{"formula": "LiHCl₂", "sg": "P4̄2₁m", "xc": "optB86b-vdW", "calculated electronic band gap of an unsupported layer [eV]": 6.28}
{"formula": "Lu₄O₅S", "sg": "P3̄m1", "xc": "HSE06", "calculated band gap Eg [eV]": 4.34}
{"formula": "TcAl", "sg": "P4/nmm", "xc": "r2SCAN", "enthalpy of formation [eV per atom]": -0.46}
{"formula": "La(CN2)F", "sg": "P21/m", "xc": "r2SCAN+rVV10", "mean atomic volume [Å3/atom]": 13.3}
{"formula": "lime (calcium oxide)", "xc": "DD-r2SCANH", "DD-r²SCANH Eg(min. direct) − Eg(fundamental) [eV]": 0.43}
{"formula": "Na₂CuHgF₇", "sg": "Imma", "xc": "r2SCAN", "calculated smallest direct band-gap energy Eg,dir [eV]": 1.07}
{"formula": "Sr2FeO4", "sg": "Cmce", "xc": "r2SCAN+U", "theoretical density [g/cc]": 5.29, "energy above the convex hull of competing phases [meV/atom]": -24}
{"formula": "Lu₂NiSi₃", "sg": "C222₁", "xc": "r2SCAN", "enthalpy of formation [eV per atom]": -0.82}
{"formula": "KAsF6", "sg": "R-3", "xc": "r2SCAN", "enthalpy of formation [eV per atom]": -2.65}
{"formula": "CoCl₂ (cobalt chloride)", "sg": "Pbca", "measured": "CoCl2 (R-3m): formation enthalpy = -313 kJ/mol, or -1.08 eV/atom (298 K, assessed thermochemical data)", "xc": "r2SCAN+rVV10", "enthalpy of formation [eV per atom]": -0.75}
{"formula": "TiMn2", "sg": "R-3m", "case": "double counting: fixed, kelvin: 600", "xc": "PBEsol+DMFT at 600 K with a fixed double counting", "minimum of the magnetic-ion character at the VBM and at the CBM (DMFT, 0 if gapless or if the gap is set by a wide band) [%]": 0.0}
{"formula": "ThIn", "sg": "I4₁/amd", "xc": "r2SCAN", "enthalpy of formation [eV per atom]": -0.39}
{"formula": "UAsTe", "sg": "I4/mmm", "xc": "PBE", "enthalpy of formation [eV per atom]": -0.69}
{"formula": "MgHfS₃", "sg": "R3̄", "xc": "r2SCAN+D3", "enthalpy of formation [eV per atom]": -1.74}
{"formula": "TiCrAl", "sg": "Imma", "xc": "PBE", "total magnetic moment per atom [μ_B/atom]": 0.00}
{"formula": "RuV(BO₃)₂", "sg": "R3̄", "xc": "r2SCAN+U", "max. atomic moment [μ_B]": 1.58, "magnetization [T]": 0.13, "energy gain of the FM state over the most stable alternative spin configuration [meV per magnetic atom]": -16}